- Hf3P2 in Pnma, tungsten substituting for hafnium (W(Hf)) (site 1 of 3), substituted fraction x = 1/24: DFT (PBEsol) a-axis lattice constant 10.04 Å, b-axis lattice constant 3.556 Å, cell parameter along the c axis 9.705 Å, doped-site bond distance d_avg, averaged over the 4 nearest neighbours 2.615 Å, change in average atomic volume -0.960 %
- ilmenite CdSnO3 in R-3: DFT (PBEsol) a-axis lattice constant 5.484 Å, cell parameter along the c axis 14.95 Å, ρ 7.144 g/cm³, average nearest-neighbor distance 2.090 Å, minimum distance between any two atoms 2.058 Å; vs expt.: a = 5.453, c = 14.96 Å; CdSnO3 (perovskite type, Pnma): density 7.615 g/cm³ (X-ray cell volume)
- Fe4AsP in P4mm, zinc substituting for arsenic (Zn(As)), 25% Zn doping: DFT (PBE) (remark: not the ground state) a-axis lattice constant 3.481 Å, cell parameter along the c axis 5.935 Å, doped-site bond distance d_avg, averaged over the 9 nearest neighbours 2.484 Å, change in average atomic volume -1.805 %
- Cs3Rb3Cl3IBr2 in Cmm2: DFT (PBEsol) a-axis lattice constant 5.815 Å, b-axis lattice constant 17.48 Å, cell parameter along the c axis 8.280 Å, ρ 4.137 g/cm³, average nearest-neighbor distance 3.474 Å, minimum distance between any two atoms 3.407 Å
- SnMgO2 in P21/m: DFT (PBEsol) a-axis lattice constant 4.979 Å, b-axis lattice constant 3.516 Å, cell parameter along the c axis 7.459 Å, ρ 4.571 g/cm³, average nearest-neighbor distance 2.035 Å, interaxial angle β in the conventional cell 103.1 deg
- PbCdTe2 in R-3m, chlorine substituting for tellurium (Cl(Te)), substituted fraction x = 1/14: DFT (PBEsol) a-axis lattice constant 4.416 Å, cell parameter along the c axis 21.16 Å, doped-site bond distance d_avg, averaged over the 6 nearest neighbours 3.188 Å, change in average atomic volume 0.266 %
- In3GaAlP5 in Imm2, Se substituting for P (site 5 of 5), 20% Se: r2SCAN meta-GGA a-axis lattice constant 4.045 Å, b-axis lattice constant 4.087 Å, cell parameter along the c axis 29.86 Å, doped-site bond distance d_avg, averaged over the 4 nearest neighbours 2.676 Å, change in average atomic volume 5.300 %
- In5P3As2 in Imm2: DFT (PBE) a-axis lattice constant 4.269 Å, b-axis lattice constant 21.36 Å, cell parameter along the c axis 6.030 Å
- Si6C5Ge in Pmm2, In substituting for Si (site 3 of 4), 1 in 24: DFT (PBEsol) a-axis lattice constant 3.141 Å, b-axis lattice constant 9.829 Å, cell parameter along the c axis 4.600 Å, doped-site bond distance d_avg, averaged over the 4 nearest neighbours 2.164 Å, change in average atomic volume 2.133 %
- 4H-ZnS, +0.5% biaxial strain in the (0001) plane: DFT-LDA a-axis lattice constant 3.766 Å, cell parameter along the c axis 12.16 Å; vs expt.: unstrained ZnS (4H, P63mc): a = 3.814, c = 12.46 Å
- AlTaO4 in C2/m, phosphorus substituting for oxygen (P(O)) (site 1 of 4), substituted fraction x = 1/24: DFT (PBEsol) a-axis lattice constant 12.18 Å, b-axis lattice constant 3.959 Å, cell parameter along the c axis 6.404 Å, doped-site bond distance d_avg, averaged over the 3 nearest neighbours 2.342 Å, change in average atomic volume 4.209 %
- Al4P3As in Amm2, C substituting for As, under -1.2% of biaxial strain in the (001) plane, 1 in 4: DFT-LDA a-axis lattice constant 3.838 Å, b-axis lattice constant 7.675 Å, cell parameter along the c axis 10.78 Å, doped-site bond distance d_avg, averaged over the 4 nearest neighbours 1.974 Å, change in average atomic volume -2.800 %
- InGaNAs in R3m: DFT (PBE) a-axis lattice constant 3.810 Å, cell parameter along the c axis 18.75 Å
- Zr3Si3N8 in R3: DFT (PBE) a-axis lattice constant 9.297 Å, cell parameter along the c axis 6.747 Å
- In2Ga2Se3Te in P3m1: PBE+D3(BJ) a-axis lattice constant 3.979 Å, cell parameter along the c axis 16.36 Å
- GaAl7N8 in Cm, Si substituting for N (site 4 of 8), 6.25% Si: DFT-LDA a-axis lattice constant 21.17 Å, b-axis lattice constant 3.141 Å, cell parameter along the c axis 5.437 Å, doped-site bond distance d_avg, averaged over the 4 nearest neighbours 2.225 Å, change in average atomic volume 5.224 %
- LaSi2TaO8 in I-4m2, antimony substituting for silicon (Sb(Si)) (site 1 of 2), 25% Sb doping: DFT (PBEsol) a-axis lattice constant 6.939 Å, cell parameter along the c axis 6.197 Å, doped-site bond distance d_avg, averaged over the 4 nearest neighbours 1.983 Å, change in average atomic volume 5.808 %
- alpha-quartz GeO2: DFT (PBEsol) a-axis lattice constant 4.980 Å, cell parameter along the c axis 5.717 Å, ρ 4.244 g/cm³; vs expt.: a = 4.99, c = 5.65 Å (α, quartz type (C8)), density 4.25 g/cm³ (hexagonal, 298 K)
- HfZrTaSe6, 2D slab: DFT (PBEsol) a-axis lattice constant 3.614 Å, b-axis lattice constant 18.83 Å, thickness between the outermost atoms 3.258 Å
- NaYZnN2 in I4mm: DFT (PBE) a-axis lattice constant 3.530 Å, cell parameter along the c axis 12.43 Å
- Ti8C5 in R-3m, oxygen substituting for carbon (O(C)) (site 3 of 3), substituted fraction x = 1/10: DFT (PBEsol) a-axis lattice constant 6.071 Å, cell parameter along the c axis 14.62 Å, doped-site bond distance d_avg, averaged over the 6 nearest neighbours 2.141 Å, change in average atomic volume -0.863 %
- In2SbBi in P4mm: PBE+D3(BJ) a-axis lattice constant 4.892 Å, cell parameter along the c axis 14.27 Å, ρ 8.173 g/cm³, average nearest-neighbor distance 3.068 Å, average interlayer spacing 14.27 Å
- In2GaPAs2 in P3m1, magnesium substituting for indium (Mg(In)) (next to 3 As and 1 P), substituted fraction x = 1/8: DFT (PBE) a-axis lattice constant 4.179 Å, cell parameter along the c axis 10.44 Å, doped-site bond distance d_avg, averaged over the 4 nearest neighbours 2.566 Å, change in average atomic volume -1.255 %
- Ir5Sn7 in I4mm, antimony substituting for tin (Sb(Sn)) (site 2 of 3), 4.76% Sb doping: DFT (PBE) a-axis lattice constant 8.669 Å, cell parameter along the c axis 6.559 Å, doped-site bond distance d_avg, averaged over the 10 nearest neighbours 3.029 Å, change in average atomic volume 0.133 %
- Zn2SSe in P-4m2, Ag substituting for Zn (next to 4 S), 1 in 16: DFT (PBEsol) a-axis lattice constant 3.885 Å, cell parameter along the c axis 11.09 Å, doped-site bond distance d_avg, averaged over the 4 nearest neighbours 2.463 Å, change in average atomic volume 0.759 %
- Fe2AlB2 MAB phase: DFT (PBE) a-axis lattice constant 2.915 Å, b-axis lattice constant 11.02 Å, cell parameter along the c axis 2.853 Å; vs expt.: a = 2.925, b = 11.033, c = 2.868 Å (neutron powder diffraction, on the paper's own axes)
- Li2FeP2S6 in P312, Te substituting for S, 5.56% Te: DFT (PBEsol) a-axis lattice constant 5.975 Å, cell parameter along the c axis 6.542 Å, average distance from the impurity site to its closest neighbour 2.419 Å, change in average atomic volume 2.996 %
- WReS2Se2 in Pm: PBE+D3(BJ) a-axis lattice constant 5.550 Å, b-axis lattice constant 3.185 Å, cell parameter along the c axis 12.47 Å, ρ 8.920 g/cm³, average nearest-neighbor distance 2.432 Å, interaxial angle β in the conventional cell 90.68 deg
- InGa2Sb3 in I-4m2: DFT-LDA a-axis lattice constant 4.370 Å, cell parameter along the c axis 18.67 Å
- CaRhO3 in Cmcm: r2SCAN meta-GGA a-axis lattice constant 3.114 Å, b-axis lattice constant 9.815 Å, cell parameter along the c axis 7.296 Å; vs expt.: a = 3.101, b = 9.855, c = 7.264 Å (powder X-ray diffraction, on the paper's own axes)
- NiGa2S4, sheet: DFT (PBE) a-axis lattice constant 3.663 Å, thickness between the outermost atoms 8.936 Å
- Ba2Ag2PBi in P-6m2, cesium substituting for barium (Cs(Ba)), 25% Cs doping: DFT (PBEsol) a-axis lattice constant 4.646 Å, cell parameter along the c axis 9.724 Å, doped-site bond distance d_avg, averaged over the 12 nearest neighbours 3.934 Å, change in average atomic volume 5.755 %